Calculated properties

We ran HSE on LiBaLaWO$_6$ [I$\bar{4}$, #82] and found that its net magnetization is 0.00 Bohr magnetons per atom.

When Mg$_4$Mn$_3$Ni$_6$Sb$_7$ [R3, #146] is calculated with r²SCAN, the net magnetization is 0.60 Bohr magnetons per atom.

We ran r2SCAN+rVV10 on RbPtAuS2 [C2/m] and found that its net magnetization is 0.00 Bohr magnetons per atom.

When Rb$_3$LiSb$_4$O$_{12}$ [R3, #146] is calculated with r²SCAN, the net magnetization is 0.00 Bohr magnetons per atom.

We ran r²SCAN on LiCoO2 [C2/m] and found that its net magnetization is 0.00 Bohr magnetons per atom.

When ZrCl$_2$ (zirconium(II) chloride) [R3m, #160] is calculated with GGA-PBE, the net magnetization is 0.00 Bohr magnetons per atom.

When Na$_2$ZnAlF$_7$ weberite is calculated with r²SCAN, the net magnetization is 0.00 Bohr magnetons per atom.

We ran r²SCAN on CoO(OH) (cobalt(III) oxide hydroxide) [C2/m, #12] and found that its net magnetization is 0.00 Bohr magnetons per atom.

We ran r²SCAN on Na3Fe(PO4)2 [C2/m] and found that its net magnetization is 0.00 Bohr magnetons per atom. When Na3Fe(PO4)2 (C2/c) is measured, the saturation moment per atom is 0.375 μB (powder, in a saturating field, 1.4 K, pulsed-field magnetisation to 50 T).

When Y2Be2O5 [P-1] is calculated with r²SCAN, the net magnetization is 0.00 Bohr magnetons per atom.

We ran r²SCAN on KLiBe$_2$As$_2$ [P$\bar{3}$m1, #164] and found that its net magnetization is 0.00 Bohr magnetons per atom.

We ran r²SCAN on hexagonal perovskite rubidium nickel trichloride and found that its net magnetization is 0.00 Bohr magnetons per atom.